DFT results

* Sn2TaHfS8 [C2/m, monoclinic]: rev-vdW-DF2 density of states within about 0.4 eV of the Fermi level 0.235 states/eV per atom
* Sn4Ni3 [R-3m, rhombohedral]: r²SCAN density of states within about 0.2 eV of the Fermi level 0.360 states/eV per atom
* ScZr5Ru4 [P4/mmm], Na substituting for Zr (site 3 of 3), 1 in 20: OFR2 (remark: doubtful: it includes the strain energy of another functional's geometry) substitution energy 2.69 eV
* NbLaBa2O6 [C2/m, monoclinic], As_O (5-fold site), 1 out of 24: RS-DDH theoretical gap between filled and empty levels 1.894 eV, net spin moment of the cell 1 μB, largest spin moment on one atom 0.464 μB
* MgKRbH4 [I4mm, tetragonal], K_i^0, pure-element reservoirs, 63-atom supercell: r2SCAN+D3(BJ) formation energy 3.00 eV
* ordered ScTe0.5Se0.5 [P-6m2, hexagonal], He_i^0, 36-atom host supercell: PBEsol density of states within about 0.4 eV of the Fermi level 0.704 states/eV per atom
* Ga3Ni2Ca3(010) surface [C2/m, monoclinic], film 8.2 angstroms in thickness: r²SCAN density of states within about 0.2 eV of the Fermi level 0.485 states/eV per atom
* Pt2PdSrO6 [Cmmm, orthorhombic], Ni_Pd, 1 out of 4: PBEsol substitution energy -0.23 eV
* HgCaSrAs2 [Cmc2_1, orthorhombic]: HSE06 theoretical band gap 0.74 eV
* CaGe2As2 [R-3m, rhombohedral], nanosheet, 3 monolayers: MS-PBEl (remark: doubtful) work function 3.78 eV
* fergusonite TaLuO4 [C2/c, monoclinic], Te_Lu, 1 out of 4: HSE06 lattice constant a 6.848 Å, lattice constant b 11.06 Å, lattice constant c 4.968 Å, mean distance from the doped site to its 8 nearest neighbours 2.432 Å, change in volume per atom 2.605 %
* L12 GaFe3, Mo_Fe, 1 out of 24: HSE06 density of states within about 0.4 eV of the Fermi level 0.401 states/eV per atom, spin polarisation near the Fermi level -37.73 %, net spin moment of the cell 60.48 μB, largest spin moment on one atom 2.893 μB
* CsRb2IrO4 [I-4m2], S substituting for O, 1 in 16: r2SCAN+rVV10 net spin moment of the cell 8 μB, largest spin moment on one atom 0.783 μB
* CuAcTeO6(11-20) surface [P312, trigonal], film 10.4 angstroms in thickness: HISS magnetic moment 0.11 μB/atom
* Mo3NbS3Se5 [Cm, monoclinic], Bi_Se (site 3 of 5), 1 out of 10: r2SCAN+D3(BJ)+SOC (remark: doubtful: it includes the strain energy of another functional's geometry) substitution energy 2.13 eV
* SnZr3N(100) surface [Cmcm, orthorhombic], film 5.1 angstroms in thickness: vdW-DF2 work function 3.87 eV
* InPt7 [Fm-3m, cubic], Ge_In, 1 out of 4: PBEsol density of states within about 0.4 eV of the Fermi level 1.008 states/eV per atom
* UK2O4(001) surface [I4/mmm, tetragonal], film 19.8 angstroms in thickness: HSE06 mean distance to the nearest neighbour 2.224 Å, distance between the film's outermost nuclei 17.03 Å, shortest distance between two atoms 1.883 Å
* MgCd3Te4 [Cm], (010) surface, 4.6 Å film: HSE06 theoretical band gap 3.20 eV
* CuAu5Mn [P4/mmm, tetragonal], C_i^0, pure-element reservoirs, 28-atom supercell: vdW-DF-cx (remark: doubtful: it includes the strain energy of another functional's geometry) formation energy 2.95 eV
* rhombohedral perovskite NiLaO3: r²SCAN lattice constant a 5.425 Å, lattice constant c 13.08 Å [measured: a = 5.454, c = 13.101 Å (diffraction)]
* NbCu3Se3Te [R3m, rhombohedral], Sb_Te, 1 out of 4: r²SCAN (remark: doubtful: two programs disagree under PBEsol) mean distance from the doped site to its 4 nearest neighbours 2.617 Å
* D022 Al3V, As_V, 1 out of 9: HSE06 substitution energy 3.57 eV
* Al3GaSc2N6 [P4mm, tetragonal], Co_Al (site 3 of 3), 1 out of 12: HSE06 substitution energy 3.01 eV